vdW-DF-cx run on zinc-blende GaAs (F-43m), +1% uniaxial strain along [111] finished: lowest q = 0 optical phonon frequency ν_opt (minus sign if imaginary) = 256.2 cm⁻¹
RPBE run on CoNi3Si8 (Cmmm) finished: V/N = 13.5 Å³ per atom
PET-OMAD-S (machine-learned potential) run on Cd4BeZnSe2Te4 (P3m1) finished: formation enthalpy = -0.38 eV per atom
rev-vdW-DF2 run on Sn2MgO3 (P4/nmm) finished: mass per unit volume = 4.863 g/cm3, average nearest-neighbor distance = 2.165 Å, lattice parameter along the a axis = 3.916 Å, c-axis length = 13.80 Å, mean Mg-site bond distance (CN = 4) = 1.965 Å
DFT (r2SCAN) run on SrCaTi2O6 (P4mm) finished: hole effective mass mh* harmonically averaged over directions = 1.288 mₑ
DFT (PBEsol) run on Hf2Si2CGe3 (Amm2) finished: density of states N(E) averaged over approximately EF ± 0.2 eV = 0.480 states/eV per atom
PBE+D3(BJ) run on CdIn2GeO6 (P-6m2) finished: density of states N(E) averaged over approximately EF ± 0.2 eV = 0.086 states/eV per atom
DFT-LDA run on cuprite-type Ag2O, -0.8% biaxial strain in the (001) plane finished: lowest q = 0 optical phonon frequency ν_opt (minus sign if imaginary) = 30.93 cm⁻¹
DFT (r2SCAN) run on ordered Ge0.75Si0.25 (P3m1) finished: computed minimum vertical band gap = 0.396 eV
vdW-DF-cx run on Ge2OF2 (C2/m), -1% biaxial strain in the (001) plane finished: energy difference ΔE with respect to the unstrained lattice = 0.313 meV per atom, average in-plane normal stress (+ tensile, − compressive) = -0.335 GPa
PW91 run on Sc2GaAlO6 (P-6m2), -3.6% biaxial strain in the (0001) plane, other dimensions held finished: average electron effective mass = 0.60 mₑ
DFT (PBEsol) run on MgZnO2 (P3m1) finished: computed VBM–CBM gap = 1.69 eV [experimental value: MgZnO2 (alloy, P63mc): band gap 4.5 eV (film)]
SCAN run on CaPbZrTiO6 (Pm), +1% biaxial strain in the (010) plane (remark: doubtful) finished: hole effective mass mh* harmonically averaged over directions = 2.048 mₑ
DFT (PBE) run on SrCd2Sb2 (P-3m1), on the lattice of BaCd2Sb2 finished: average nearest-neighbor distance = 3.067 Å, mean Sr-site bond distance (CN = 6) = 3.498 Å
PET-OMat-S (machine-learned potential) run on LaYSc2O6 (P4/mmm) (remark: without LO-TO splitting) finished: top zone-centre optical mode = 803 cm⁻¹
DFT-LDA run on HfGeZr2O8 (P1), +1.5% uniaxial strain along [100] finished: computed VBM–CBM gap = 3.74 eV